DFT results

With PET-OMat-S (machine-learned potential), we obtain for the (010) surface plane of güggenite (MgCu₂O₃) (19.0 Å slab) a surface energy of 1.3 J/m².
Calculations on the (001) surface of SiS2 [Pa-3] (8.5 Å film) with DFT (PBEsol) (remark: doubtful: the cells may differ in a second way, such as a distortion that only some of them made, so their differences needn't come from the stated change) yield an ionization potential of 5.1 eV.
Calculations on the Na₂BiSbO₄ (100) surface [#5] (11.8 Å slab) with PBE+D3 (remark: doubtful: it includes the strain energy of another functional's geometry) yield a surface energy of 0.7 J/m².
Calculations on BaNbS₃ [#194] with MACE-MPA-0 (machine-learned potential) yield a formation energy of -1.5 eV per atom.
Calculations on Si₃CSn₂ [#44] with DFT (PBEsol) yield a density of states within about 0.2 eV of the Fermi level of 0.137 states/eV per atom.
With HSE06@PBE, we obtain for ZnCdC₂O₆ [#148] a theoretical band gap of 5.3 eV.
With HSE06+D3(BJ), we obtain for gallium substituting for cadmium (next to 4 Te) in Mg₂Cd₂STe₃ [#25] (on 1 of 8 sublattice sites) a theoretical widest gap near the Fermi level of 1.534 eV and a largest spin moment on one atom of 0.106 μB.
Calculations on a neutral tantalum vacancy in Ba₂AlTaO₆ [#225] (cell size N_atoms = 40) with DFT (PBEsol) yield a mean outward shift of the defect site's first shell of neighbours of 0.165 Å and a largest shift of a host atom of 0.165 Å.
With HSE06 hybrid DFT, we obtain for the wurtzite BP (101̄0) surface (16.5 Å slab) an electron affinity of 4.2 eV.
With PBE+D3(BJ), we obtain for a two-dimensional crystal of ordered MoS₀.₅Se₁.₅ [#11] (2L) a mean distance to the nearest neighbour of 2.463 Å, a height between the outermost atoms of 9.807 Å and a mean spacing of the layers of 6.366 Å.
Calculations on the ordered In₀.₅Al₀.₅Sb (110) surface [#122] (6.7 Å slab) with HSE06@PBE yield a theoretical smallest direct gap of 0.858 eV.
Calculations on the Rh2O3(II)-type In₂O₃ (010) surface (8.3 Å slab) with BLYP yield an electron affinity of 5.6 eV. In the lab, In2O3 (Ia-3) shows an electron affinity of 4.45 eV.
With DFT (PBE), we obtain for the MoPt₂ (010) surface [#71] (5.9 Å slab) a work function of 4.8 eV.
With DFT (PBE), we obtain for tetragonal LaVO₄ a volume of 16 Å³ per atom. As measured, LaVO4 (P21/c) has a volume of 13.91 Å³/atom (diffraction).
With MACE-MPA-0 (machine-learned potential), we obtain for a neutral tantalum-on-niobium antisite defect (site 1 of 2) in HfTaNb₂N₄ [#156] (32-atom cell, chemical potentials of the pure elements) a formation energy of 0.1 eV.
Calculations on the (110) surface of Mn3Al [Fm-3m] (8.1 Å film) with DFT-LDA (remark: not the ground state; doubtful: it includes the strain energy of another functional's geometry) yield a surface energy of 2.7 J/m².
With PBE+D3(BJ), we obtain for a neutral selenium vacancy (site 3 of 3) in HfSeTe [#156] (cell size N_atoms = 36) a density of states within about 0.4 eV of the Fermi level of 0.346 states/eV per atom.
With HSE06@PBE, we obtain for a two-dimensional crystal of ordered GaTe₀.₅S₀.₅ (remark: doubtful) an ionization potential of 5.2 eV.
Calculations on the CsInO₂ (112̄0) surface [#194] (3.4 Å slab) with DFT (PBEsol) yield an electron affinity of 2.0 eV.
With DFT (PBEsol), we obtain for a neutral N interstitial in TaNbN2 [P-6m2] (32-atom cell) a density of states within about 0.4 eV of the Fermi level of 0.150 states/eV per atom.
Calculations on a neutral selenium-on-tellurium antisite defect in ordered MoSe₁.₅Te₀.₅ [#156] ((0001) biaxial strain ε = -1.5%, 24-atom cell, relative to the pure elements) with SevenNet-0+D3(BJ) (machine-learned potential) yield a formation energy of -0.9 eV.
With DFT-LDA, we obtain for the (11-20) surface of RbScO2 [R-3m] (6.4 Å film) an ionization potential of 4.1 eV.
With DFT (PBE), we obtain for the (11-20) surface of MgZn2O3 [P3m1] (9.7 Å film) (remark: doubtful: it includes the strain energy of another functional's geometry) a surface energy of 1.1 J/m².
Calculations on a neutral hydrogen interstitial defect in PdTeSe [#156] (cell size N_atoms = 27) with DFT (PBE) yield a density of states within about 0.4 eV of the Fermi level of 0.417 states/eV per atom.
Calculations on Ag [#166] with DFT (PBEsol) yield a density of states within about 0.2 eV of the Fermi level of 0.277 states/eV per atom and a mean Fermi velocity of 12.93 10⁵ m/s.
With r2SCAN meta-GGA, we obtain for NbIrSi [#62] a density of states within about 0.4 eV of the Fermi level of 0.335 states/eV per atom.
With HSE06@PBE, we obtain for the ordered PbS₀.₅Se₀.₅ (112̄0) surface [#166] (8.5 Å slab) an ionization potential of 5.0 eV.
Calculations on the CoNiSi₂ (010) surface [#31] (5.1 Å slab) with PET-OMat-S (machine-learned potential) yield a surface energy of 2.3 J/m².
With DFT (PBE), we obtain for CePdBi [F-43m] a net magnetic moment of 0.3 μB per atom.
With WC, we obtain for CuCrS2 [R3m] a largest spin moment on one atom of 2.872 μB. In experiments on it, the ordered moment is 2.37 μB (for Cr, by neutron diffraction).
With PBE0, we obtain for a neutral antimony-on-indium antisite defect in zinc-blende InSb (cell size N_atoms = 32) a net spin moment of the cell of 0.000 μB and a largest spin moment on one atom of 0.000 μB.
Calculations on the ordered ZnS₀.₅Te₀.₅ (112̄0) surface [#160] (8.1 Å slab) with DFT (PBE) (remark: doubtful: it includes the strain energy of another functional's geometry) yield a surface energy of 0.2 J/m².